First-principles data

* AlN [Fm-3m]: PET-OMAD-S (machine-learned potential) volume 8.3 Å³ per atom [measured: AlN (P63mc): volume 10.43 Å³/atom (diffraction)]
* Al2Tl2SSe3 [#156]: PBEsol volume 22.3 Å³ per atom
* InGa4Sb5 [I-4m2]: optB88-vdW volume 31.7 Å³ per atom
* In2Ga2As3Sb [#156]: r2SCAN energy of formation -0.30 eV per atom
* BeGeSb2 [#122]: LC-ωPBE+SOC theoretical band gap 4.18 eV
* YRuP [#189]: PBEsol (remark: doubtful) resistivity from phonons at 300 K (along c) 8.443 μΩ cm
* In4PBi3 [#215]: r2SCAN (remark: without LO-TO splitting) top optical phonon 261 cm⁻¹
* Mn2CoGe [F-43m], +3% shear strain between [110] and [001]: r2SCAN (remark: doubtful: the run may have ended in a false, metastable or unconverged electronic or spin state) density of states within about 0.2 eV of the Fermi level 0.449 states/eV per atom, mean Fermi velocity 4.294 10⁵ m/s, spin polarisation near the Fermi level -17.05 %, largest spin moment on one atom 3.828 μB, energy relative to the unstrained cell 2.751 meV/atom, shear stress 2.169 GPa
* Li6PO5I [#216]: SevenNet-l3i5 (machine-learned potential) (remark: without LO-TO splitting) top optical phonon 946 cm⁻¹
* TiSn2Se6 [C2/m]: HSE06 theoretical band gap 0.46 eV
* Al3B2NP4 [#160]: r2SCAN volume 14.7 Å³ per atom
* CsNa2Bi [#59], under uniaxial strain of -0.5% in the [010] direction: HSE06 lattice constant a 5.513 Å, lattice constant b 7.615 Å, lattice constant c 7.882 Å, density 3.893 g/cm³, mean distance to the nearest neighbour 3.448 Å, shortest distance from Na to its first shell of neighbours 3.231 Å
* LaYTa2O8 [#3]: DD-RSH-CAM theoretical band gap 6.82 eV
* BaCaF2 [R-3m], +1.6% uniaxial strain along [11-20]: HSE06 theoretical band gap 0.00 eV
* NbCo5 [#65]: HISS net moment 1.48 μB per atom
* 2H-YCuO2 [P63/mmc], at 5 GPa: PBEsol (remark: without LO-TO splitting) top optical phonon 762 cm⁻¹
* Nb2VMn3 [#123], +3% equibiaxial strain in (110), other strain components zero: HSE06 density of states within about 0.2 eV of the Fermi level 0.222 states/eV per atom, energy relative to the unstrained cell 39.22 meV/atom, mean in-plane stress, positive in tension 14.91 GPa
* W3MoSe2Te6 [#156], under uniaxial strain of +1.2% in the [1-100] direction: r²SCANh theoretical band gap 0.57 eV
* Mg5OSe4 [I-4m2]: PBEsol energy of formation -1.43 eV per atom
* Mg2ZnTe3 [#164]: PBEsol volume 24.8 Å³ per atom
* Sn2Ge3SeTe4 [#160], -1.6% (11-20) biaxial strain: rVV10 energy relative to the unstrained cell 3.539 meV/atom, mean in-plane stress, positive in tension -1.218 GPa
* NbP [Pnma]: HSE06 density of states within about 0.2 eV of the Fermi level 0.306 states/eV per atom
* RhCo4 [#166]: PET-OMat-S (machine-learned potential) elastic constant C44 87.07 GPa, Poisson's ratio (Hill average) 0.255, longitudinal speed of sound in a polycrystal 5.706 km/s, transverse speed of sound in a polycrystal 3.274 km/s, elastic Debye temperature 476.8 K
* C15 TiCr2, uniaxial ε_[111] = +1%, ε_⊥ = 0: SCAN density of states within about 0.2 eV of the Fermi level 0.504 states/eV per atom
* TiNb2CN2 [#139]: PBEsol density of states within about 0.2 eV of the Fermi level 0.385 states/eV per atom, shear modulus (Hill average) 167.9 GPa, Young's modulus (Hill average) 423.5 GPa, elastic constant C11 552.2 GPa, elastic constant C12 276.5 GPa, elastic constant C13 132.7 GPa
* Ba5In [#123]: MACE-MPA-0 (machine-learned potential) elastic constant C44 7.76 GPa, Poisson's ratio (Hill average) 0.276, longitudinal speed of sound in a polycrystal 2.342 km/s, transverse speed of sound in a polycrystal 1.303 km/s, elastic Debye temperature 113.8 K
* Cs2PoBrCl5 [#107]: r²SCAN+D3(BJ)-ATM lowest optical phonon at the zone centre (negative if imaginary) 38.23 cm⁻¹, mean electronic relative permittivity 3.202, long-wavelength refractive index (mean over directions) 1.789, birefringence (extraordinary less ordinary index) 0.039
* Cd3Hg2Zn3S8 [#156], -2% (0001) biaxial strain: r2SCAN theoretical smallest direct gap 0.914 eV
* BaCaS2 [#194]: r²SCAN+D3(BJ)-ATM energy of formation -2.47 eV per atom
* WPtCu [#129], +1% (110) biaxial strain: MACE-MPA-0 (machine-learned potential) energy relative to the unstrained cell 2.081 meV/atom, mean in-plane stress, positive in tension 2.212 GPa
* Li2InAlS2Se2 [#1]: HSE06 theoretical smallest direct gap 3.519 eV
* Cu2HgO4 [#141]: PBEsol volume 12.4 Å³ per atom